Simulation summary

We ran DFT (PBEsol) on Ca2BeGe2O7 in P-42_1m (remark: without LO-TO splitting) and found that its highest zone-center phonon frequency is 859 cm-1. We ran DFT (r2SCAN) on Cs3Ta(O2)4 in I-42m (remark: without LO-TO splitting) and found that its highest zone-center phonon frequency is 898 cm-1. When it is measured, the highest zone-centre phonon is 830 cm⁻¹ (powder, room-temperature Raman). We ran DFT (r2SCAN) on ScAl2N3 in Cmc21 (remark: without LO-TO splitting) and found that its highest zone-center phonon frequency is 736 cm-1. When Na3BiS4 (sodium bismuth sulfide) in I-43m is calculated with DFT (r2SCAN) (remark: without LO-TO splitting), the highest zone-center phonon frequency is 332 cm-1.